ZrP2S6 in P4_2/m, C_P center, substitution level 1/8 by r²SCAN -> lattice parameter along the a axis 6.720 Å, c lattice constant 9.478 Å, ⟨d⟩ from the doped site to its 4 NNs 1.829 Å, volume change per atom -3.173 %
scandium digermanide (ScGe2) in C2/c by r²SCAN -> lattice parameter along the a axis 5.404 Å, b 5.403 Å, c lattice constant 15.36 Å
Pd3Se2 in R3, S_Se center, substitution level 1/14 by r²SCAN -> lattice parameter along the a axis 6.444 Å, c lattice constant 7.830 Å, ⟨d⟩ from the doped site to its 6 NNs 2.470 Å, volume change per atom -0.633 %
Cs2KMoF6 in Fm-3m by r²SCAN -> lattice parameter along the a axis 9.203 Å; vs experimental value: a = 9.21 Å (powder, X-ray diffraction)
PtTe in R-3m, Sn substituting for Pt, 7.14% Sn by r2SCAN+D3(BJ) -> lattice parameter along the a axis 3.992 Å, c lattice constant 20.11 Å, ⟨d⟩ from the doped site to its 6 NNs 2.826 Å, volume change per atom 1.515 %
GeSi5 in Pmm2, B_Si center (site 3 of 7), B doping level: 10% by r²SCAN -> lattice parameter along the a axis 3.778 Å, b 11.31 Å, c lattice constant 5.383 Å, ⟨d⟩ from the doped site to its 4 NNs 2.110 Å, volume change per atom -6.705 %
ordered In0.2Ga0.8P in R3m by HSE -> lattice parameter along the a axis 3.923 Å, c lattice constant 48.22 Å, mass per unit volume 4.252 g/cm³, mean nearest-neighbour distance 2.379 Å, closest atom–atom distance 2.356 Å
A15 Cr3Ir by r²SCAN -> lattice parameter along the a axis 4.605 Å, mass per unit volume 11.84 g/cm³, mean nearest-neighbour distance 2.370 Å, average nearest-neighbor distance around Ir (CN = 12) 2.574 Å; vs experimental value: a = 4.678 Å (A15)
MgTi4Rh5 in P4/mmm by r²SCAN -> lattice parameter along the a axis 3.129 Å, c lattice constant 15.11 Å, mass per unit volume 8.197 g/cm³, mean nearest-neighbour distance 2.653 Å, closest atom–atom distance 2.608 Å
Ca5SbP2 in Fmmm, Se_P center, substitution level 1/8 by r²SCAN -> lattice parameter along the a axis 11.25 Å, b 11.24 Å, c lattice constant 13.74 Å, ⟨d⟩ from the doped site to its 8 NNs 3.063 Å, volume change per atom 0.358 %
VMoGe4 in Cmme by r²SCAN -> lattice parameter along the a axis 4.654 Å, b 8.194 Å, c lattice constant 9.297 Å, mass per unit volume 8.195 g/cm³, mean nearest-neighbour distance 2.653 Å, average nearest-neighbor distance around Ge (CN = 10) 2.709 Å
Ga2Se2Te in I4_1md, In_Ga center, substitution level 1/12 by r²SCAN -> lattice parameter along the a axis 7.381 Å, c lattice constant 10.89 Å, ⟨d⟩ from the doped site to its 4 NNs 2.657 Å, volume change per atom 1.636 %
PdCoO2 delafossite, Ni_Co center, substitution level 1/7 by r²SCAN -> lattice parameter along the a axis 2.836 Å, c lattice constant 17.77 Å, ⟨d⟩ from the doped site to its 6 NNs 1.948 Å, volume change per atom 0.798 %
Sc4AuCu2Ga in R-3m, Zn_Au center, substitution level 1/4 by r²SCAN -> lattice parameter along the a axis 4.667 Å, c lattice constant 22.88 Å, ⟨d⟩ from the doped site to its 8 NNs 2.846 Å, volume change per atom -0.331 %
SnGe4C in Cm, In_Ge center (next to 1 C), In doping level: 6.25% by r²SCAN -> lattice parameter along the a axis 13.01 Å, b 3.767 Å, c lattice constant 5.585 Å, mean dopant–nearest-neighbour distance 2.197 Å, volume change per atom 1.526 %
Mg3V2O8 in Cmce, Cr substituting for Mg (site 1 of 2), 1 in 6 by r²SCAN -> lattice parameter along the a axis 5.981 Å, b 11.47 Å, c lattice constant 8.273 Å, ⟨d⟩ from the doped site to its 6 NNs 2.025 Å, volume change per atom -0.705 %